NpKCsS3 (C2/c)
functional: r²SCAN+rVV10
Np–S nearest-neighbor distance: 2.52 Å
K–S nearest-neighbor distance: 3.03 Å
Cs–S nearest-neighbor distance: 3.67 Å

In3NiCa3Ge2 (P-62m)
functional: r²SCAN
C_abs/V of a small sphere in water (400–700 nm): 16 μm²/μm³
C_abs/V of a small sphere in water (700–1350 nm): 4.2 μm²/μm³

Pt2MgScBa (I-4m2)
functional: r²SCAN
shear modulus μ: 26.6 GPa
modulus of elasticity in tension: 71.1 GPa
ν: 0.34
theoretical density: 8.44 g/cm³
incompressibility K: 72.9 GPa
elastic anisotropy (universal index): 0.25

TiCuLa2O6 (P2_1/c)
functional: r²SCAN
remark: elastically unstable
second-order elastic constant C11: 259 GPa
second-order elastic constant C12: 121 GPa
second-order elastic constant C13: 124 GPa
second-order elastic constant C22: 177 GPa
second-order elastic constant C23: 103 GPa
second-order elastic constant C33: 311 GPa

RuYH5 (Immm)
functional: r²SCAN
VB1–VB2 splitting: 0.36 eV

NiCsO2 (C2/c)
functional: HSE06
calculated band-gap energy: 3.25 eV

CsHg2InBr8 (P-1)
functional: r²SCAN+rVV10
atomic volume: 32.6 Å3/atom

cadmium diarsenide (P4_12_12)
functional: r²SCAN+rVV10
in-plane (ab) electron effective mass: 0.16 m0
electron effective mass along c: 0.15 m0
measured: CdAs2 (I4122): electron mass 0.58 m_e (in the basal plane, cyclotron resonance), electron mass 0.15 m_e (along c, cyclotron resonance)

AmBrF (P4/nmm)
functional: r²SCAN
atomic volume: 21.7 Å3/atom

Ga3PdY (Pnma)
functional: r²SCAN
mean net atomic charge of Y from Bader analysis: 1.61 e
mean net atomic charge of Pd from Bader analysis: -1.09 e
mean net atomic charge of Ga from Bader analysis: -0.17 e

DyBa2SbO6 (Fm-3m)
functional: r²SCAN
electron effective mass mn* (density of states): 0.40 m0
NC (300 K): 6.4e+18 per cm³
energy difference between the first and second conduction bands: 0.57 eV
effective mass of holes: 2.2 m0
hole density-of-states effective mass: 7.3 m0
hole effective density of states (Nv) at room temperature: 4.9e+20 per cm³

BiLu3O3 (C2/m)
functional: HSE06
calculated band-gap energy: 0.49 eV